Calculations on Nb$_{2}$CAs MAX phase ((0001) biaxial strain, ε$_{∥}$ = +1.5%, ε$_{⊥}$ = 0) with r2SCAN yield a density of states within about 0.2 eV of the Fermi level of 0.325 states/eV per atom, an energy relative to the unstrained cell of 9.059 meV/atom and a mean in-plane stress, positive in tension of 6.713 GPa.
Calculations on ordered Ga$_{0.5}$Al$_{0.5}$P (P$\bar{4}$m2) with MS2 yield a hole mass (harmonic mean over directions) of 0.312 m_e.
Calculations on MoCaBa$_{2}$O$_{6}$ (Fm$\bar{3}$m) ((001) biaxial strain, ε$_{∥}$ = +3%, ε$_{⊥}$ = 0) with SCAN yield an electron effective mass of 0.96 m_e.
Calculations on Ni$_{3}$TeO$_{6}$ (trinickel tellurate) (R3) (biaxially strained by +2% in the (0001) plane) with PBEsol yield a strain normal to the (0001) plane of -2.121 %.
Calculations on AlFe$_{3}$H (Pm$\bar{3}$m) with PBE yield a magnetic moment of 1.2 μB/atom.
Calculations on hexagonal tungsten monocarbide (P$\bar{6}$m2) with PBEsol yield a volume of 10 Å³/atom. In experiments on WC (P-6m2), the volume is 10.38 Å³/atom (diffraction).
With PET-MAD-S 1.6 (machine-learned potential), we obtain for Y$_{5}$GaN$_{6}$ (Amm2) (remark: without LO-TO splitting) a highest zone-center phonon of 666 cm-1.
With PBE, we obtain for a sheet of InSbSeTe2 (remark: doubtful) an ionization potential of 5.4 eV.
Calculations on alpha-cristobalite SiO2 (P41212) (+2.25% shear strain between [110] and [001]) with PBE yield a calculated band gap of 5.6 eV. Experiment gives unstrained SiO2 (phase not stated) a band gap of 9.0 eV (indirect).
Calculations on Y3AlO6 (R3) (-1.2% uniaxial strain along [11-20]) with PET-MAD-S 1.6 (machine-learned potential) yield a volume of 13 Å³/atom.
Calculations on ordered Hf$_{0.5}$Ti$_{0.5}$B (Pmc2$_{1}$) with PET-MAD-S 1.6 (machine-learned potential) (remark: without LO-TO splitting) yield a highest zone-center phonon of 693 cm-1.
With LAK, we obtain for Ge$_{5}$Si (Imm2) a calculated smallest direct gap of 0.840 eV.
With HSE06@PBE, we obtain for ordered LiTa$_{0.5}$Nb$_{0.5}$O$_{3}$ (R3) (R3-ordered, unlike-pair fraction 23%) a calculated band gap of 4.0 eV.
With PET-MAD-S 1.6 (machine-learned potential), we obtain for SnAl (P6$_{3}$/mmc) (keeping the GaSn lattice) a lowest optical phonon at the zone centre (negative if imaginary) of 87.14 cm⁻¹.
Calculations on Ni$_{3}$PtSi$_{4}$ (Pm) (biaxially strained by -0.5% in the (001) plane) with MACE-MPA-0 (machine-learned potential) yield a volume of 13 Å³/atom.
With PBEsol, we obtain for skutterudite iridium triantimonide a volume of 25 Å³/atom. Measurements on it find a volume of 24.73 Å³/atom (diffraction).
Calculations on PbSn$_{2}$In$_{3}$La$_{2}$ (Pmmm) with PBE yield a volume of 28 Å³/atom.
Calculations on Rh$_{3}$YC (Pm$\bar{3}$m) (ε_[111] = +3%, uniaxial) with r²SCAN+D3(BJ) yield a volume of 14 Å³/atom.
Calculations on CoCrRuSi (F$\bar{4}$3m) with MACE-MPA-0 (machine-learned potential) (remark: without LO-TO splitting) yield a highest zone-center phonon of 277 cm-1.
With PBEsol, we obtain for NbN (niobium(III) nitride) (Fm$\bar{3}$m) (under an applied pressure of 10 GPa) a density of states within about 0.2 eV of the Fermi level of 0.462 states/eV per atom and a mean Fermi velocity of 8.664 10⁵ m/s.
With r2SCAN, we obtain for ordered TiSi$_{0.5}$Ge$_{1.5}$ (C2) a lattice constant a of 4.976 Å, a lattice constant b of 8.522 Å, a lattice constant c of 5.006 Å, a density of 6.156 g/cm³ and a mean distance to the nearest neighbour of 2.599 Å.
With PBE, we obtain for CoWTa (P3m1) a density of states within about 0.2 eV of the Fermi level of 1.173 states/eV per atom, a mean Fermi velocity of 3.000 10⁵ m/s, a spin polarisation near the Fermi level of -14.96 % and a largest spin moment on one atom of 0.876 μB.
Calculations on GeTiO$_{4}$ (P312) (biaxially strained by +0.5% in the (0001) plane) with SevenNet-l3i5 (machine-learned potential) yield a volume of 23 Å³/atom.
Calculations on FeSi-type ruthenium monosilicide (P2$_{1}$3) with HSE06 yield a calculated smallest direct gap of 0.956 eV. Experiment gives RuSi (P213) a band gap of 0.26 eV (electrical transport).